Computed values

Bi$_3$S$_2$SbTe$_4$ (#8); PET-OMat-S (machine-learned potential) (remark: doubtful: it relaxed to a cell whose proportions differ from the given one's by over 8%); volume 35.0 Å^3/atom
CuLiS (#131); PBEsol; volume 13.9 Å^3/atom
CuAu-ordered GaAlN2 (P-4m2); PBE; volume 11.2 Å^3/atom
C$_3$Si$_{12}$Sn (#119); LDA; volume 16.3 Å^3/atom
InGa3TeS3 (P3m1); MACE-MPA-0+D3(BJ) (machine-learned potential); volume 25.2 Å^3/atom
MoSe$_4$W (#59); PET-MAD-S 1.6+D3(BJ) (machine-learned potential); volume 20.8 Å^3/atom
Al$_2$As$_3$In$_2$P (#8); PET-MAD-S 1.6 (machine-learned potential); volume 24.9 Å^3/atom
fcc palladium; PBE; volume 15.4 Å^3/atom [experimental value: volume = 14.71 Å³/atom (diffraction)]
FeCoNi2 (P4mm); MEAM (force field); volume 11.2 Å^3/atom
Pb$_6$Se$_3$Sn$_2$Te$_5$ (#38); AM05; volume 31.8 Å^3/atom
hexagonal cesium cadmium bromide; r2SCAN; volume 35.2 Å^3/atom [experimental value: CsCdBr3 (P63mc): volume = 34.87 Å³/atom (293 K, diffraction)]
ordered Ca0.5Ba0.5ZrO3 (P4/mmm); PBEsol; volume 14.2 Å^3/atom
MnS (manganese(II) sulfide) (#225); SevenNet-0 (machine-learned potential) (remark: not the ground state); volume 16.8 Å^3/atom [experimental value: volume = 17.82 Å³/atom (diffraction)]
LaLuO$_3$ (lanthanum lutetium oxide) (#156); PBE+D3; volume 14.7 Å^3/atom
GeSiTi$_2$ (#12); PET-MAD-S 1.6 (machine-learned potential); volume 15.2 Å^3/atom
AsB$_3$GaN$_3$ (#8); PBE+D3(BJ); volume 12.0 Å^3/atom